Crystal; Space group; System; Theory; Remark; Result; expt.
Ca2In; Pnma, orthorhombic; (010) slab, 8.0 Å thick film; PET-OMAD-S (machine-learned potential); -; E_surf 0.62 J m-2; -
W2Mo2S3Se5; P3m1, trigonal; neutral Se_W (next to 3 S and 3 Se), 36-atom cell, μi = μi(pure element); SevenNet-l3i5+D3(BJ) (machine-learned potential); -; formation energy 4.32 eV; -
Sb2Ge3O9; -; isolated sheet; WC; -; ionization potential (IP) 6.40 eV; -
ordered RbBr0.5I0.5; P4/mmm, tetragonal; (110) slab, 14.2 Å thick film; HSE06@PBE; -; CBM depth below vacuum 1.42 eV; -
CsAlS2; Fd-3m, cubic; -; LDA; -; enthalpy of formation -1.16 eV/atom; -
GaAl2P2As; Cm, monoclinic; -; PBEsol; doubtful; me* 0.33 m_0; -
CoAgAl2; P4mm, tetragonal; (110) slab, 9.0 Å thick film; PBEsol; -; "near-Fermi-level density of states (DOS, window half-width ≈ 0.2 eV) 0.650 states/eV per atom; largest local magnetic moment (spin contribution) 0.498 Bohr magnetons"; -
PbScAlSnO6; R3; -; SevenNet-0 (machine-learned potential); -; "elastic stiffness constant C44 50.06 GPa; largest normal-mode wavenumber at the simulation cell's Brillouin-zone center 655.1 cm-1; mixing energy relative to PbAl2SnO6 and PbSc2SnO6 in the R3 structure -14.51 meV atom⁻¹; polycrystalline Poisson's ratio ν (Hill average) 0.311; aggregate compressional wave velocity VP 5.656 km/s; speed of sound (shear waves, polycrystal) 2.964 km/s"; -
Si5C; I-4m2, tetragonal; -; LDA; -; near-Fermi-level density of states (DOS, window half-width ≈ 0.4 eV) 0.080 states/eV per atom; -
orthorhombic perovskite scandium orthoaluminate; -; (001) slab, 9.9 Å thick film; PBEsol; -; CBM depth below vacuum 2.87 eV; -
Zr3Nb2Ga3; P63/mcm, hexagonal; -; r2SCAN+rVV10; -; near-Fermi-level density of states (DOS, window half-width ≈ 0.4 eV) 0.568 states/eV per atom; -
arsenopyrite-type RuSbTe; -; (001) slab, 9.1 Å thick film; PBEsol; -; "average nearest-neighbor distance ⟨dNN⟩ 2.526 angstrom; z_max − z_min of the slab's atomic positions 7.012 angstrom; shortest interatomic contact 2.479 angstrom"; -
Ga2Al3NP4; Cm, monoclinic; (010) slab, 3.7 Å thick film; HSE06@PBE; -; ionization potential (IP) 6.36 eV; -
ordered PtGe0.5Si0.5; P21/m, monoclinic; -; PET-OMAD-S (machine-learned potential); -; "Voigt–Reuss–Hill shear modulus 56.97 GPa; E_Hill 153.8 GPa; polycrystalline Poisson's ratio ν (Hill average) 0.350; aggregate compressional wave velocity VP 4.335 km/s; speed of sound (shear waves, polycrystal) 2.083 km/s; Debye temperature (elastic) 279.5 K"; -
ordered ZnSe0.5S0.5; P-4m2, tetragonal; P_S, sublattice concentration 1/8; PBE; doubtful; energy of substitution 2.09 eV; -
ZnO; F-43m; -; PET-MAD-S 1.6 (machine-learned potential); -; average volume per atom 11.8 Å^3/atom; ZnO (P63mc): volume = 11.90 Å³/atom (293 K, diffraction)